Simulation summary

[MACE-MPA-0 (machine-learned potential)] fluorite-type NiSi₂, biaxially strained by -0.75% in the (001) plane (remark: without LO-TO splitting): top zone-centre optical mode = 277 cm-1
[WC] ordered Hf₀.₆Zr₀.₄C (space group C2/m, #12), uniaxial strain ∥ [001]: +0.8%: mean density of states in a window of roughly ±0.2 eV centred on E_F = 0.147 states/eV per atom
[PBEsol] Tl2ClBr (space group P4/mmm): unit cell dimension a = 4.557 angstrom, c-axis length = 6.457 angstrom, calculated density = 6.490 g/cc, average nearest-neighbor distance ⟨d_NN⟩ = 3.223 angstrom
[vdW-DF-cx] BaPbPI (space group Pmm2, #25): volume per atom = 46.5 Å³ per atom
[PET-OMat-S (machine-learned potential)] B₃BiAsSb (space group P3m1, #156): C44 = 68.18 GPa, Poisson's ratio from the Hill-averaged bulk and shear moduli = 0.194, v_L (polycrystal) = 5.376 km/s, polycrystalline transverse sound velocity = 3.312 km/s, elastic-constant Debye temperature T_D = 416.7 K
[Stillinger-Weber (force field)] ordered Hg₀.₅Zn₀.₅S₀.₅Te₀.₅ (space group Pmm2, #25), biaxially strained by +0.8% in the (001) plane: volume per atom = 26.6 Å³ per atom
[PBEsol] tetragonal ZrOS, uniaxial strain ∥ [110]: -1% (remark: doubtful): mean electronic dielectric constant ε_∞ = 10.53, directionally averaged long-wavelength refractive index = 3.245
[PBEsol] layered perovskite Sr₂MoO₄: volume per atom = 13.8 Å³ per atom
[PBEsol] ZrSe₂, nanosheet: EA = 5.20 eV
[PBEsol] PbSnZr₂O₆ (space group P4/mmm, #123): volume per atom = 14.2 Å³ per atom
[PBE] Fe₂Si₅ (space group P4/mmm, #123), biaxially strained by -1.5% in the (001) plane: mean density of states in a window of roughly ±0.4 eV centred on E_F = 0.359 states/eV per atom, strain energy per atom = 6.458 meV atom⁻¹, average in-plane normal stress (+ tensile, − compressive) = -5.423 GPa
[PBE] L12 Ni₃Fe: volume per atom = 11.3 Å³ per atom [expt.: volume 11.14 Å³/atom (diffraction)]
[r2SCAN+D3(BJ)] ZrPtSe4 (space group P2/m), at 0.5 GPa: maximum first-shell Se–neighbour separation r_max = 2.683 angstrom, change in cell volume = -1.510 %
[PBE] frankdicksonite (BaF₂), biaxially strained by -3% in the (110) plane: calculated density = 4.856 g/cc, average nearest-neighbor distance ⟨d_NN⟩ = 2.662 angstrom, minimum first-shell coordination distance d_min of F = 2.662 angstrom, maximum first-shell F–neighbour separation r_max = 2.723 angstrom, strain along the (110) plane normal = 2.766 % [expt.: unstrained BaF2 (cubic, Fm-3m): density 4.893 g/cm³ (298 K)]
[PET-OMAD-S (machine-learned potential)] Al₅B₂As₇ (space group R3m, #160): volume per atom = 20.3 Å³ per atom
[MACE-MPA-0 (machine-learned potential)] AlAsO₄ (space group I4̄, #82): VRH shear modulus G = 17.60 GPa, Hill Young's modulus E_H = 41.56 GPa, C11 = 57.25 GPa, C12 = -13.10 GPa, C13 = 15.98 GPa, C33 = 47.90 GPa